Simulation summary

Sc2TeSe [P-6m2], +4.5% uniaxial strain along [0001] by DFT (PBEsol) -> phonon contribution to the basal-plane electrical resistivity at 300 K 50.15 μΩ·cm, e-ph resistivity at 300 K (I ∥ c) 43.37 μΩ·cm, dimensionless electron–phonon coupling λel-ph 0.413, electronic mean free path at T = 300 K 3.847 nm
Ge2Mo3SiV3 [P-62m] by r2SCAN meta-GGA -> phonon contribution to the basal-plane electrical resistivity at 300 K 167.4 μΩ·cm, e-ph resistivity at 300 K (I ∥ c) 77.50 μΩ·cm, dimensionless electron–phonon coupling λel-ph 0.540, electronic mean free path at T = 300 K 2.329 nm
Mo5Cu [P4/mmm] by DFT (PBEsol) -> phonon contribution to the basal-plane electrical resistivity at 300 K 44.95 μΩ·cm, e-ph resistivity at 300 K (I ∥ c) 34.00 μΩ·cm, dimensionless electron–phonon coupling λel-ph 1.239, electronic mean free path at T = 300 K 3.098 nm
AlHfInTa [P4mm] by r2SCAN meta-GGA -> phonon contribution to the basal-plane electrical resistivity at 300 K 14.59 μΩ·cm, e-ph resistivity at 300 K (I ∥ c) 25.44 μΩ·cm, dimensionless electron–phonon coupling λel-ph 0.266, electronic mean free path at T = 300 K 10.57 nm
ScTiB4 [P6/mmm] by r2SCAN meta-GGA (remark: doubtful: two programs disagree under PBEsol) -> phonon contribution to the basal-plane electrical resistivity at 300 K 6.776 μΩ·cm, e-ph resistivity at 300 K (I ∥ c) 7.956 μΩ·cm
CuMgSc [P-62m], on the lattice of MgScRh by DFT (PBEsol) -> phonon contribution to the basal-plane electrical resistivity at 300 K 56.33 μΩ·cm, e-ph resistivity at 300 K (I ∥ c) 28.28 μΩ·cm, dimensionless electron–phonon coupling λel-ph 0.493, electronic mean free path at T = 300 K 3.221 nm
Ir3Zn [P4/mmm] by r2SCAN meta-GGA -> phonon contribution to the basal-plane electrical resistivity at 300 K 7.552 μΩ·cm, e-ph resistivity at 300 K (I ∥ c) 11.31 μΩ·cm, dimensionless electron–phonon coupling λel-ph 0.325, electronic mean free path at T = 300 K 8.905 nm
CaMg6Y [P4/mmm] by r2SCAN meta-GGA -> phonon contribution to the basal-plane electrical resistivity at 300 K 17.28 μΩ·cm, e-ph resistivity at 300 K (I ∥ c) 14.06 μΩ·cm, dimensionless electron–phonon coupling λel-ph 0.315, electronic mean free path at T = 300 K 8.790 nm
Pt3Ru [I4/mmm] by DFT (PBEsol) -> phonon contribution to the basal-plane electrical resistivity at 300 K 8.118 μΩ·cm, e-ph resistivity at 300 K (I ∥ c) 15.90 μΩ·cm, dimensionless electron–phonon coupling λel-ph 0.327, electronic mean free path at T = 300 K 6.605 nm
rhombohedral CuLaO3, -1.2% uniaxial strain along [0001] by DFT (PBEsol) -> phonon contribution to the basal-plane electrical resistivity at 300 K 26.36 μΩ·cm, e-ph resistivity at 300 K (I ∥ c) 24.59 μΩ·cm, dimensionless electron–phonon coupling λel-ph 0.349, electronic mean free path at T = 300 K 7.277 nm
N4NbTiV2 [P3m1] by r2SCAN meta-GGA -> phonon contribution to the basal-plane electrical resistivity at 300 K 86.69 μΩ·cm, e-ph resistivity at 300 K (I ∥ c) 20.31 μΩ·cm, dimensionless electron–phonon coupling λel-ph 0.742, electronic mean free path at T = 300 K 3.244 nm
BaGaInPd [R3m] by r2SCAN meta-GGA -> phonon contribution to the basal-plane electrical resistivity at 300 K 50.27 μΩ·cm, e-ph resistivity at 300 K (I ∥ c) 144.4 μΩ·cm, dimensionless electron–phonon coupling λel-ph 1.214, electronic mean free path at T = 300 K 3.253 nm
Ti6Ga2C [P-62m] by r2SCAN meta-GGA -> phonon contribution to the basal-plane electrical resistivity at 300 K 135.3 μΩ·cm, e-ph resistivity at 300 K (I ∥ c) 16.64 μΩ·cm, dimensionless electron–phonon coupling λel-ph 0.316, electronic mean free path at T = 300 K 3.846 nm
CoHfP2Ru [I-4m2] by r2SCAN meta-GGA -> phonon contribution to the basal-plane electrical resistivity at 300 K 58.57 μΩ·cm, e-ph resistivity at 300 K (I ∥ c) 23.84 μΩ·cm, dimensionless electron–phonon coupling λel-ph 0.701, electronic mean free path at T = 300 K 3.435 nm
AuIn2 [I4/mcm] by r2SCAN meta-GGA -> phonon contribution to the basal-plane electrical resistivity at 300 K 16.32 μΩ·cm, e-ph resistivity at 300 K (I ∥ c) 20.63 μΩ·cm, dimensionless electron–phonon coupling λel-ph 0.780, electronic mean free path at T = 300 K 7.303 nm; vs experiment: AuIn2 (Fm-3m): resistivity = 8 μΩ cm (295 K, quoted from Jan et al.), resistivity = 6.3 μΩ cm (273 K)
AgGe2NiY [I-4m2] by r2SCAN meta-GGA -> phonon contribution to the basal-plane electrical resistivity at 300 K 21.70 μΩ·cm, e-ph resistivity at 300 K (I ∥ c) 11.73 μΩ·cm, dimensionless electron–phonon coupling λel-ph 0.341, electronic mean free path at T = 300 K 8.409 nm
YZrNi4Al2 [P-6m2], on the lattice of ScZrNi4Al2 by DFT (PBEsol) -> phonon contribution to the basal-plane electrical resistivity at 300 K 18.03 μΩ·cm, e-ph resistivity at 300 K (I ∥ c) 30.43 μΩ·cm, dimensionless electron–phonon coupling λel-ph 0.343, electronic mean free path at T = 300 K 5.489 nm
As2BaPt2Sr [P-3m1] by r2SCAN meta-GGA -> phonon contribution to the basal-plane electrical resistivity at 300 K 46.05 μΩ·cm, e-ph resistivity at 300 K (I ∥ c) 745.4 μΩ·cm, dimensionless electron–phonon coupling λel-ph 1.086, electronic mean free path at T = 300 K 2.444 nm
AgLaPt [P4/nmm], on the lattice of MgLaPt by r2SCAN meta-GGA -> phonon contribution to the basal-plane electrical resistivity at 300 K 17.63 μΩ·cm, e-ph resistivity at 300 K (I ∥ c) 22.09 μΩ·cm, dimensionless electron–phonon coupling λel-ph 0.299, electronic mean free path at T = 300 K 9.848 nm
Lu3AsS2 [P-3m1] by r2SCAN meta-GGA -> phonon contribution to the basal-plane electrical resistivity at 300 K 25.63 μΩ·cm, e-ph resistivity at 300 K (I ∥ c) 27.33 μΩ·cm, dimensionless electron–phonon coupling λel-ph 0.530, electronic mean free path at T = 300 K 5.914 nm
D022 niobium trialuminide [I4/mmm] by r2SCAN meta-GGA (remark: doubtful) -> phonon contribution to the basal-plane electrical resistivity at 300 K 25.70 μΩ·cm, e-ph resistivity at 300 K (I ∥ c) 21.21 μΩ·cm, dimensionless electron–phonon coupling λel-ph 0.081, electronic mean free path at T = 300 K 45.08 nm
Hf2GeSb3 [P-4m2] by r2SCAN meta-GGA -> phonon contribution to the basal-plane electrical resistivity at 300 K 29.88 μΩ·cm, e-ph resistivity at 300 K (I ∥ c) 141.4 μΩ·cm, dimensionless electron–phonon coupling λel-ph 0.535, electronic mean free path at T = 300 K 7.170 nm
HfSc2Zn [P4/mmm], on the lattice of MgSc2Hf by DFT (PBEsol) -> phonon contribution to the basal-plane electrical resistivity at 300 K 65.11 μΩ·cm, e-ph resistivity at 300 K (I ∥ c) 118.3 μΩ·cm, dimensionless electron–phonon coupling λel-ph 0.628, electronic mean free path at T = 300 K 2.351 nm
AgLaSrY [P4mm] by r2SCAN meta-GGA (remark: doubtful) -> phonon contribution to the basal-plane electrical resistivity at 300 K 143.6 μΩ·cm, e-ph resistivity at 300 K (I ∥ c) 257.2 μΩ·cm, dimensionless electron–phonon coupling λel-ph 0.998, electronic mean free path at T = 300 K 1.443 nm
RhSc3Si2Y3 [P-62m] by DFT (PBEsol) (remark: doubtful) -> phonon contribution to the basal-plane electrical resistivity at 300 K 337.8 μΩ·cm, e-ph resistivity at 300 K (I ∥ c) 259.8 μΩ·cm, dimensionless electron–phonon coupling λel-ph 0.890, electronic mean free path at T = 300 K 1.021 nm
IrNi [R-3m] by DFT (PBEsol) -> phonon contribution to the basal-plane electrical resistivity at 300 K 10.56 μΩ·cm, e-ph resistivity at 300 K (I ∥ c) 9.622 μΩ·cm, dimensionless electron–phonon coupling λel-ph 0.431, electronic mean free path at T = 300 K 4.704 nm
NiPt2Ti [I-4m2] by DFT (PBEsol) -> phonon contribution to the basal-plane electrical resistivity at 300 K 29.30 μΩ·cm, e-ph resistivity at 300 K (I ∥ c) 16.75 μΩ·cm, dimensionless electron–phonon coupling λel-ph 0.225, electronic mean free path at T = 300 K 7.517 nm
ZrAs [P63/mmc], started as NiAs type by DFT (PBEsol) -> phonon contribution to the basal-plane electrical resistivity at 300 K 45.37 μΩ·cm, e-ph resistivity at 300 K (I ∥ c) 26.36 μΩ·cm, dimensionless electron–phonon coupling λel-ph 0.405, electronic mean free path at T = 300 K 4.486 nm
CaCuLaZn [P3m1] by r2SCAN meta-GGA -> phonon contribution to the basal-plane electrical resistivity at 300 K 94.27 μΩ·cm, e-ph resistivity at 300 K (I ∥ c) 60.26 μΩ·cm, dimensionless electron–phonon coupling λel-ph 0.334, electronic mean free path at T = 300 K 5.127 nm
AuBaCd2Zn [I4mm], on the lattice of BaMg2AuZn by r2SCAN meta-GGA -> phonon contribution to the basal-plane electrical resistivity at 300 K 26.58 μΩ·cm, e-ph resistivity at 300 K (I ∥ c) 32.53 μΩ·cm, dimensionless electron–phonon coupling λel-ph 0.662, electronic mean free path at T = 300 K 5.282 nm
W2Nb2GeSi7 [P4mm] by r2SCAN meta-GGA -> phonon contribution to the basal-plane electrical resistivity at 300 K 13.19 μΩ·cm, e-ph resistivity at 300 K (I ∥ c) 45.78 μΩ·cm, dimensionless electron–phonon coupling λel-ph 0.207, electronic mean free path at T = 300 K 12.91 nm
ScSnZn2 [P4/mmm] by r2SCAN meta-GGA -> phonon contribution to the basal-plane electrical resistivity at 300 K 10.15 μΩ·cm, e-ph resistivity at 300 K (I ∥ c) 11.62 μΩ·cm, dimensionless electron–phonon coupling λel-ph 0.271, electronic mean free path at T = 300 K 14.53 nm